| Formula | Space group | Theory | Remark | Energy of formation [eV/atom] | experiment |
|---|---|---|---|---|---|
| cubic CO2 | Fd-3m, No. 227 | SevenNet-l3i5 (machine-learned potential) | - | 0.0 | - |
| Cs2Ge2Cl3Br3 | P4mm | GGA-PBEsol | - | -1.3 | - |
| TiN | - | revTPSS | - | -1.8 | formation enthalpy = -336 kJ/mol (NaCl type, 298 K) |
| hexagonal Nb2TaN3 | P-6m2, No. 187 | GGA-PBEsol | - | -1.3 | - |
| SiC | P-6m2 | GGA-PBE | - | 1.0 | SiC (phase not stated): formation enthalpy = -15 kcal/mol (298 K) |
| tetragonal HfNbN2 | P4/mmm, No. 123 | GGA-PBE | - | -1.4 | - |
| tetragonal InGa3Al2N6 | P-4m2, No. 115 | MACE-MPA-0 (machine-learned potential) | - | -0.7 | - |
| hexagonal Cs3NbAl2C3 | P-62m, No. 189 | GGA-PBE | - | 0.5 | - |
| Cu2NCl | P-4m2 | SevenNet-l3i5 (machine-learned potential) | doubtful: it relaxed to a cell whose proportions differ from the given one's by over 8% | 0.3 | - |
| cubic Mg3Ni3As4 | P-43m, No. 215 | GGA-PBE | doubtful: it includes the strain energy of another functional's geometry | -0.2 | - |
| hexagonal BiTeCl | P63mc, No. 186 | r²SCAN | doubtful: it includes the strain energy of another functional's geometry | -0.7 | formation enthalpy = -165.2 kJ/mol (298 K, from decomposition vapour pressure data) |
| rhombohedral GeGa2Te4 | R-3m, No. 166 | r2SCAN+rVV10 | doubtful: it includes the strain energy of another functional's geometry | -0.1 | - |